We ran DFT (LDA) on GaBNP (P3m1, No. 156) and found that its density of states within about 0.2 eV of the Fermi energy is 0.166 states/eV per atom and its mean Fermi velocity ⟨vF⟩ is 11.61 10⁵ m/s.
When FePt₃B₄ (Pm, No. 6) is calculated with PET-OMat-S (machine-learned potential), the bulk modulus is 242 GPa.
We ran PBE+D3(BJ) on ordered W₀.₅Mo₀.₅Se₂ (P6̄m2, No. 187) and found that its calculated Eg is 0.78 eV. As measured, W0.5Mo0.5Se2 (monolayer, P63/mmc) has an optical gap of 1.57 eV (monolayer, 300 K, photoluminescence).
When SiGe (Cm) (+1.2% biaxial strain in the (001) plane) is calculated with SevenNet-0 (machine-learned potential), the atomic volume is 22.2 Å3/atom.
When CsCu2Cl3 (Cmcm) is calculated with PET-OMAD-S (machine-learned potential), the atomic volume is 25.6 Å3/atom. When it is measured, the volume is 26.32 Å³/atom (diffraction).
When Ta2WRu (P4/mmm) (-3% uniaxial strain along [110]) is calculated with DFT-PBEsol, the atomic volume is 15.9 Å3/atom.
We ran DFT-r2SCAN on RuCoNi₂Si₈ (R3m, No. 160) and found that its density of states within about 0.4 eV of the Fermi energy is 0.246 states/eV per atom.
We ran DFT (LDA) on TiReS₂Se₂ (P3m1, No. 156) and found that its formation energy per atom is -0.77 eV/atom.
When ordered Ga₀.₅Al₀.₅N (P3m1, No. 156) (uniaxially strained by +1% along [0001]) is calculated with MS2, the directionally averaged hole effective mass (harmonic mean) is 0.576 m0, the energy relative to the unstrained structure is 1.127 meV per atom and the uniaxial stress (+ tensile, − compressive) is 3.395 GPa.
We ran DFT-PBEsol on GeSi₂O₆ (C2, No. 5) (uniaxially strained by -0.8% along [001]) (remark: doubtful) and found that its directionally averaged hole effective mass (harmonic mean) is 3.227 m0.
We ran PET-OMAD-S (machine-learned potential) on ordered Sc₀.₆Ga₀.₄N (C2/m, No. 12) (remark: without LO-TO splitting) and found that its highest-frequency Γ mode without LO–TO splitting is 672 1/cm.
When HfWSe₈ (P422, No. 89) is calculated with MACE-MPA-0 (machine-learned potential) (remark: without LO-TO splitting), the highest-frequency Γ mode without LO–TO splitting is 198 1/cm.
When monoclinic cobalt diantimonide (+3% biaxial strain parallel to (001), zero out-of-plane strain) is calculated with DFT-PBE, the density of states within about 0.4 eV of the Fermi energy is 0.331 states/eV per atom.
When YSc₂InN₄ (Cmme, No. 67) is calculated with PET-MAD-S 1.6+D3(BJ) (machine-learned potential), the bulk modulus is 185 GPa.
When CoAg₂Cu (P2/m, No. 10) (biaxially strained by +0.8% in the (010) plane) is calculated with DFT-PBEsol (remark: doubtful), the ⟨σ∥⟩ (tension positive) is 1.907 GPa.
When ordered Ga₀.₆₂₅Al₀.₃₇₅As (P3m1, No. 156) (P3m1 ordering, 12% unlike pairs) is calculated with DFT-PBE, the crystallographic density Dx is 4.514 g cm⁻³, the average nearest-neighbor distance is 2.483 Å, the lattice parameter a is 4.050 Å and the lattice parameter c is 26.65 Å.